rutile-type SiO2(1 0 0), slab thickness = 4.2 Å
functional: MS2
electron affinity (EA): 4.12 eV
measured: SiO2 (amorphous): electron affinity = 0.9 eV (298 K)

FeNi2 [I4/mmm], ruthenium on the iron site, 1 of 9 replaced
functional: DFT (PBE)
electronic density of states near the Fermi level (within about 0.4 eV): 1.070 states/eV per atom
spin polarisation near the Fermi level: -39.14 %
total magnetization of the cell: 32.66 Bohr magnetons
largest local magnetic moment (spin contribution): 2.718 Bohr magnetons

MgZn5O6 [P3m1]
functional: HSE06@PBE
theoretical largest eigenvalue gap in the neighborhood of the Fermi level: 2.838 eV
theoretical energy separation between the highest filled and lowest empty states: 2.838 eV

Ti2Ga [P63/mmc], (10-10) surface, 7.8 Å film
functional: PET-OMat-S (machine-learned potential)
surface energy: 1.98 J/m^2

ordered HgSe0.4Te0.6(1 0 0) [C2], slab thickness = 10.3 Å
functional: revPBE
remark: doubtful: it includes the strain energy of another functional's geometry
surface energy: 0.18 J/m^2

ordered Sn0.25Ge0.75 [Fmm2]
functional: PW91
theoretical band-gap energy: 0.00 eV

ordered AgGa0.5Al0.5S2 [I-4]
functional: DFT (PBEsol)
a-axis length: 5.641 Å
unit cell dimension c: 10.47 Å

ordered In0.5Al0.5N [Pmn2_1]
functional: GLLB-SC
theoretical band-gap energy: 2.19 eV
measured: In0.5Al0.5N (alloy, wurtzite, P63mc): optical gap = 2.56 eV (film, sputtered on sapphire, degenerate n-type 10^20-10^21 cm-3, Burstein-Moss shifted)

Si2CGe [P3m1], nitrogen on the carbon site (site 1 of 2), 1 of 8 replaced
functional: DFT (PBE)
a-axis length: 3.497 Å
unit cell dimension c: 11.77 Å
average distance from the dopant site to its 4 nearest neighbors: 2.075 Å
relative variation of the volume per atom: 0.560 %

PbSi3CGe3(0 1 0) [Cm], slab thickness = 11.5 Å
functional: DFT-LDA
electronic density of states near the Fermi level (within about 0.2 eV): 0.300 states/eV per atom

W3GeSi5 [Fmm2]
functional: PET-OMAD-S (machine-learned potential)
frequency of the lowest Γ-point optical mode (negative values denote imaginary frequencies): 133.3 cm⁻¹

LaNiBP [P4/nmm]
functional: DFT (PBEsol)
electronic density of states near the Fermi level (within about 0.2 eV): 0.346 states/eV per atom
modulus of rigidity (Hill average): 49.43 GPa
Young's modulus E in the Hill approximation: 129.8 GPa
elastic stiffness coefficient c11: 210.4 GPa
elastic stiffness coefficient c12: 98.32 GPa
elastic stiffness coefficient c13: 49.86 GPa

ordered In0.5Al0.25Ga0.25P0.5As0.5 [Fmm2]
functional: DFT (PBEsol)
mean nearest-neighbour (NN) distance of aluminum for a coordination number of 4: 2.430 Å

α-AuSe, phosphorus on the selenium site (site 1 of 2), 1 of 12 replaced
functional: DFT-LDA
remark: doubtful: it includes the strain energy of another functional's geometry
substitutional energy: 0.50 eV

Cd8Zn4Se5S3Te4 [P1]
functional: revPBE+D3(BJ)
remark: doubtful: it includes the strain energy of another functional's geometry
enthalpy of formation: -0.49 eV/atom

PbSnTe2(1 1 0) [P4/mmm], slab thickness = 12.7 Å
functional: DFT-LDA
remark: doubtful: it includes the strain energy of another functional's geometry
surface energy: 0.27 J/m^2

In2GaTe4 [P3m1], sheet, thickness 1 layer
functional: DFT-LDA
remark: doubtful
work function φ: 4.09 eV

HfSn2SiO8 [C2]
functional: DFT (PBE)
mean nearest-neighbour (NN) distance of silicon for a coordination number of 4: 1.643 Å
mean nearest-neighbour (NN) distance of tin for a coordination number of 4: 1.955 Å

PtPdNi2Si2 [P3m1]
functional: MACE-MPA-0 (machine-learned potential)
modulus of rigidity (Hill average): 37.30 GPa
Young's modulus E in the Hill approximation: 102.7 GPa
elastic stiffness coefficient c11: 254.5 GPa
elastic stiffness coefficient c12: 164.8 GPa
elastic stiffness coefficient c13: 122.4 GPa
elastic stiffness coefficient c33: 117.3 GPa

ordered GeTe0.5Se0.5, sheet
functional: r2SCAN meta-GGA
ionisation energy: 4.49 eV

InGa2Al2Sb5 [R3m], (11-20) surface, 6.7 Å film
functional: DFT (PBE)
ionisation energy: 4.73 eV

Lu [P63/mmc], (0001) surface, 8.0 Å film
functional: DFT-LDA
electronic density of states near the Fermi level (within about 0.2 eV): 2.010 states/eV per atom

Rh(1 1 1), slab thickness = 4.4 Å
functional: r2SCAN meta-GGA
work function φ: 5.19 eV
measured: work function = 5.4 eV (fcc, (111) face)

HfO2(1 0 1) [P4_2/nmc], slab thickness = 11.9 Å
functional: DFT (PBEsol)
ionisation energy: 6.78 eV